Calculated properties

crystal	space group	case	functional	remark	highest Γ-point phonon frequency [cm-1]	measured
zinc-blende GaAs	F-43m	+1% biaxial strain in the (001) plane	bond-order (force field)	without LO-TO splitting	302	unstrained GaAs (F-43m): highest zone-centre phonon 268.2 cm⁻¹ (far-infrared ellipsometry)